Simulation summary

Ru7Si4 (P-6m2, no. 187), keeping the Ni7Si4 lattice by rSCAN -> electronic density of states near the Fermi level (within about 0.4 eV) 0.769 states/eV per atom
Cd2SSe (P3m1, no. 156), (0001) in-plane biaxial strain of +2.25% by PBE+D4 -> computed smallest direct gap 0.755 eV
Li6CSe (P-6m2, no. 187), P = 6 GPa by DFT-PBEsol -> electronic density of states near the Fermi level (within about 0.2 eV) 0.106 states/eV per atom
NbMoN2 (P-6, no. 174) by PW91 -> electronic density of states near the Fermi level (within about 0.4 eV) 0.559 states/eV per atom
Na3Cl2Br (Immm, no. 71) by WC -> volume 23.8 Å³/atom
K2AgGaF6 (Fm-3m, no. 225) by PET-OMat-S+D3(BJ) (machine-learned potential) (remark: without LO-TO splitting) -> highest phonon wavenumber at q = 0 (without LO–TO splitting) 526 cm-1
Ti4ZnPbC2 (P-6m2, no. 187), uniaxial [11-20] strain of -2% by MACE-MPA-0 (machine-learned potential) -> strain energy per atom 3.868 meV/atom, uniaxial stress σ (positive in tension) -4.229 GPa
W3MoS8 (P-6m2, no. 187) by r²SCAN+D3(BJ)-ATM+SOC -> computed VBM–CBM gap 0.93 eV; vs experimental value: Mo0.25W0.75S2 (alloy, P63/mmc): optical gap = 1.9 eV (1 layer, reflectance contrast at room temperature)